Simulation summary

RaC4O4 (I41/a); r²SCAN (remark: without LO-TO splitting); maximum zone-center phonon frequency (no LO-TO splitting): 1814 cm-1
tetragonal CdZnSi2As4 (I-4); r2SCAN+rVV10 (remark: without LO-TO splitting); maximum zone-center phonon frequency (no LO-TO splitting): 399 cm-1
rhombohedral potassium hexafluoroarsenate (R3m); r2SCAN+rVV10 (remark: without LO-TO splitting); maximum zone-center phonon frequency (no LO-TO splitting): 729 cm-1; vs experimental value: KAsF6 (R-3): highest zone-centre phonon 703 cm⁻¹ (powder, infrared absorption)
sulvanite Cu3NbTe4; r2SCAN+rVV10 (remark: without LO-TO splitting); maximum zone-center phonon frequency (no LO-TO splitting): 264 cm-1
trigonal HgAs2O6 (P-31m); r²SCAN (remark: without LO-TO splitting); maximum zone-center phonon frequency (no LO-TO splitting): 731 cm-1
monoclinic KI2Cl (P2/m); r2SCAN+rVV10 (remark: without LO-TO splitting); maximum zone-center phonon frequency (no LO-TO splitting): 188 cm-1
orthorhombic Na2Te4O11 (Imm2); r²SCAN (remark: without LO-TO splitting); maximum zone-center phonon frequency (no LO-TO splitting): 784 cm-1
monoclinic Li2ZnAl2O5 (P2_1); r²SCAN (remark: without LO-TO splitting); maximum zone-center phonon frequency (no LO-TO splitting): 839 cm-1